DFT results

We ran BEEF-vdW on Ta1 Te2 in #194 and found that its mean atomic volume is 28.4 Å³/atom. As measured, Ta1 Te2 (C2/m) has a volume of 26.32 Å³/atom (diffraction).